With PBEsol, we obtain for Ba$_{2}$Sr$_{6}$Ca [C2/m, monoclinic] a mean density of states in a window of roughly ±0.2 eV centred on E$_{F}$ of 1.348 states/eV per atom, a polycrystalline shear modulus in the Voigt-Reuss-Hill approximation of 5.72 GPa, an E$_{Hill}$ of 14.82 GPa, a Poisson's ratio ν$_{H}$ in the Hill approximation of 0.296, a polycrystalline P-wave velocity of 2.577 km s⁻¹ and a transverse wave speed c$_{T}$ in a polycrystalline solid of 1.387 km s⁻¹.
Calculations on Se substituting for As ($\mathrm{Se_{As}}$) (site 2 of 2) in ordered NbAs$_{0.25}$P$_{0.75}$ [Pm, monoclinic] (1 of 4 replaced) with r²SCAN+rVV10 yield a substitution energy of -0.30 eV.
Measurements on ZrPdSn (F-43m) find a volume of 21.05 Å³/atom (diffraction). Calculations on ZrPdSn [Pnma, orthorhombic] with PBEsol yield a mean atomic volume of 19.2 Å^3/atom.
Calculations on Ge substituting for Si ($\mathrm{Ge_{Si}}$) in Ba$_{5}$Ga$_{5}$Si [P-6m2, hexagonal] (1 of 4 replaced) with r2SCAN yield a substitution energy of -0.59 eV.